1. Li2CdZnF6 (space group R3), -1.5% biaxial strain in the (11-20) plane: DFT (PBEsol) volume per atom 10.9 Å³/atom
2. 2H-copper indium oxide, +3% uniaxial strain along [0001]: DFT (PBEsol) volume per atom 13.8 Å³/atom [observed: unstrained CuInO2 (R-3m): volume 13.60 Å³/atom (diffraction)]
3. intermetallic La3Fe4Al7 (space group Immm, #71): DFT (PBE) maximum local spin moment 0.000 μB
4. rock-salt sodium bromide: r²SCAN+D3(BJ) m_e* 0.33 mₑ
5. lonsdaleite (carbon) (space group P6_3/mmc, #194), +1.6% biaxial strain in the (0001) plane: SevenNet-0 (machine-learned potential) volume per atom 5.9 Å³/atom [observed: unstrained C (P63/mmc): volume 5.66 Å³/atom (diffraction)]
6. CoTaSi2 (cobalt tantalum silicide) (space group Pmmm, #47): DFT (PBE) volume per atom 13.4 Å³/atom
7. Hf2N2ClBr, sheet: DFT (PBE) calculated direct band gap 2.438 eV
8. intermetallic NiFe (space group R-3m, #166): PET-OMat-S (machine-learned potential) formation enthalpy 0.00 eV per atom
9. MgHgAs2O7 (space group C2, #5): HSE06@PBE calculated E_g 3.27 eV
10. MgZnSe2 (magnesium zinc selenide) (space group P-4m2, #115): DFT (PBE) lattice constant a 4.141 Å, length of lattice vector c 5.887 Å, density 4.074 g/cm^3, average nearest-neighbour interatomic distance 2.521 Å, shortest Se nearest-neighbour distance 2.501 Å, longest Se–neighbour distance in the first coordination sphere 2.580 Å
11. SnSSe (space group P3m1, #156): DFT (r2SCAN) calculated direct band gap 1.030 eV
12. Si3CGe2 (space group P3m1, #156), +0.75% biaxial strain in the (0001) plane: DFT (LDA) (remark: doubtful) DOS near E_F (about ±0.2 eV) 0.127 states/eV per atom
13. intermetallic LaCu2Sn2 (space group P4/nmm, #129): DFT (PBEsol) (remark: doubtful: the k-mesh, or the interpolation on it, may be too coarse) DOS near E_F (about ±0.2 eV) 0.347 states/eV per atom
14. KSbSe2 (space group P2/c, #13), +3% uniaxial strain along [001]: DFT (PBE) calculated E_g 1.16 eV
15. Sr2HfTiO6 (strontium hafnium titanium oxide) (space group Amm2, #38): DFT (PBEsol) m_e* 2.14 mₑ
16. Li8O3S (space group P-42m, #111): DFT (PBEsol) m_e* 0.46 mₑ